Computed values

With DFT-PBEsol, we obtain for CsRb$_{2}$InBrCl$_{3}$ [Pm, #6] a mean electronic dielectric constant ε$_{∞}$ of 2.967 and a static refractive index n(0) averaged over directions of 1.722.
With DFT-r2SCAN, we obtain for Zn4STe3 [Pmm2] a mean electronic dielectric constant ε$_{∞}$ of 7.372 and a static refractive index n(0) averaged over directions of 2.715.
Calculations on ordered AlP$_{0.5}$Sb$_{0.5}$ [Pmc2$_{1}$, #26] (+2.4% uniaxial strain along [001], other dimensions held) with DFT-PBEsol (remark: doubtful) yield a mean electronic dielectric constant ε$_{∞}$ of 10.55 and a static refractive index n(0) averaged over directions of 3.248.
In the lab, Si3N4 (P63/m) shows an electronic permittivity of 4 and a refractive index of 2.02 (β, single crystal, at 589 nm, in the basal plane, immersion). With DFT-r2SCAN, we obtain for β-Si3N4 [P63/m] a mean electronic dielectric constant ε$_{∞}$ of 4.005, a static refractive index n(0) averaged over directions of 2.001 and a birefringence (n$_{e}$ − n$_{o}$) of 0.021.
Calculations on Mg$_{2}$Si$_{2}$P$_{3}$Bi [C2, #5] with r2SCAN+D4 (remark: doubtful) yield a mean electronic dielectric constant ε$_{∞}$ of 9.548 and a static refractive index n(0) averaged over directions of 3.090.
Calculations on ordered Na$_{0.5}$Li$_{0.5}$O [P$\bar{6}$m2, #187] with r2SCAN+D3(BJ)-ATM yield a mean electronic dielectric constant ε$_{∞}$ of 2.623, a static refractive index n(0) averaged over directions of 1.619 and a birefringence (n$_{e}$ − n$_{o}$) of 0.278.
Calculations on ZnCd$_{2}$Te$_{3}$ [P3m1, #156] with DFT-PBEsol (remark: doubtful) yield a mean electronic dielectric constant ε$_{∞}$ of 9.176 and a static refractive index n(0) averaged over directions of 3.029.
With AM05, we obtain for Ca$_{2}$AlTaO$_{6}$ [Fm$\bar{3}$m, #225] a mean electronic dielectric constant ε$_{∞}$ of 4.408, a static refractive index n(0) averaged over directions of 2.100 and a birefringence (n$_{e}$ − n$_{o}$) of 0.000.
Calculations on ordered Cd$_{0.4}$Zn$_{0.6}$S$_{0.4}$Se$_{0.6}$ [Imm2, #44] (+1.5% biaxial strain in the (001) plane, other dimensions held) with DFT-PBEsol (remark: doubtful) yield a mean electronic dielectric constant ε$_{∞}$ of 7.246 and a static refractive index n(0) averaged over directions of 2.692.
Calculations on CsMgSbBr$_{6}$ [P312, #149] (at 6 GPa) with DFT (LDA) yield a mean electronic dielectric constant ε$_{∞}$ of 4.382, a static refractive index n(0) averaged over directions of 2.093 and a birefringence (n$_{e}$ − n$_{o}$) of -0.084.
With r2SCAN+D3(BJ)-ATM, we obtain for Y2InCu3O6 [C2/m] a mean electronic dielectric constant ε$_{∞}$ of 4.774 and a static refractive index n(0) averaged over directions of 2.185.
With DFT-PBEsol, we obtain for Cd$_{2}$Sn$_{3}$O$_{8}$ [C2/m, #12] (at 3 GPa) (remark: doubtful) a mean electronic dielectric constant ε$_{∞}$ of 4.450 and a static refractive index n(0) averaged over directions of 2.110.
Calculations on FrCsIn$_{2}$S$_{4}$ [C2, #5] with r2SCAN+D3(BJ) yield a mean electronic dielectric constant ε$_{∞}$ of 3.744 and a static refractive index n(0) averaged over directions of 1.935.
With DFT-r2SCAN, we obtain for Na2LiN9 [C2/m] a mean electronic dielectric constant ε$_{∞}$ of 2.447 and a static refractive index n(0) averaged over directions of 1.564.
Measurements on unstrained Ga2O3 (C2/m) find an electronic permittivity of 3.72 (square of refractive index) and a refractive index of 1.93. Calculations on β-Ga$_{2}$O$_{3}$ (-2% biaxial strain in the (001) plane) with r2SCAN+D3(BJ)-ATM yield a mean electronic dielectric constant ε$_{∞}$ of 3.757 and a static refractive index n(0) averaged over directions of 1.938.
With r2SCAN+D4, we obtain for Rb$_{3}$LuBrCl$_{5}$ [P1, #1] a mean electronic dielectric constant ε$_{∞}$ of 2.436 and a static refractive index n(0) averaged over directions of 1.561.
With PBEsol+D3(BJ), we obtain for CsClF$_{6}$ [R$\bar{3}$, #148] a mean electronic dielectric constant ε$_{∞}$ of 2.424, a static refractive index n(0) averaged over directions of 1.557 and a birefringence (n$_{e}$ − n$_{o}$) of 0.021.
With DFT-PBEsol, we obtain for Cs$_{2}$SrSe$_{2}$O$_{8}$ [R$\bar{3}$m, #166] a mean electronic dielectric constant ε$_{∞}$ of 2.963, a static refractive index n(0) averaged over directions of 1.721 and a birefringence (n$_{e}$ − n$_{o}$) of -0.009.
With DFT-r2SCAN, we obtain for Ca$_{2}$Zn$_{3}$Se$_{4}$Te [Imm2, #44] a mean electronic dielectric constant ε$_{∞}$ of 5.430 and a static refractive index n(0) averaged over directions of 2.330.
Calculations on AgInCl4 [No. 82] (at 1.5 GPa) with AK13 yield a mean electronic dielectric constant ε$_{∞}$ of 2.764 and a static refractive index n(0) averaged over directions of 1.663.
With r2SCAN+D3(BJ), we obtain for Zn4S2SeTe [Pm] (-1.6% uniaxial strain along [100]) a mean electronic dielectric constant ε$_{∞}$ of 6.254 and a static refractive index n(0) averaged over directions of 2.501.
Calculations on Ga$_{2}$BP$_{3}$ [Cmc2$_{1}$, #36] (+1.5% uniaxial strain along [010], other dimensions held) with DFT-PBEsol (remark: doubtful) yield a mean electronic dielectric constant ε$_{∞}$ of 11.04 and a static refractive index n(0) averaged over directions of 3.322.
With r2SCAN+D4, we obtain for KMgPCl$_{6}$ [P312, #149] a mean electronic dielectric constant ε$_{∞}$ of 3.102, a static refractive index n(0) averaged over directions of 1.761 and a birefringence (n$_{e}$ − n$_{o}$) of -0.166.
Calculations on CuMg$_{2}$AlS$_{4}$ [I$\bar{4}$2m, #121] with DFT-r2SCAN yield a mean electronic dielectric constant ε$_{∞}$ of 4.741, a static refractive index n(0) averaged over directions of 2.177 and a birefringence (n$_{e}$ − n$_{o}$) of -0.069.